Formula & Space group & Case & Method & Remark & Result & measured \\
\hline
ordered PbS$_{0.5}$Se$_{0.5}$ & Pm, no. 6 & bromine on the sulfur site ($\mathrm{Br_{S}}$) (site 2 of 3), 1 of 6 replaced & HSE06 & - & theoretical widest gap near the Fermi level 0.743 eV; theoretical gap between filled and empty levels 0.000 eV & undoped PbS0.5Se0.5 (alloy, Fm-3m): band gap = 0.33 eV (300 K) \\
MgCdHf$_2$Pt$_3$ & Pm, no. 6 & - & r2SCAN & - & energy of formation -0.88 eV/atom & - \\
TaW$_4$Mo & P2$_1$/m, no. 11 & (010) slab, 8.9 Å slab & MS-PBEl & - & theoretical band gap 0.00 eV & - \\
TiAu$_4$ & C2/m, no. 12 & ruthenium on the titanium site ($\mathrm{Ru_{Ti}}$), 1 of 6 replaced & BEEF-vdW & doubtful: it includes the strain energy of another functional's geometry & substitution energy 2.77 eV & - \\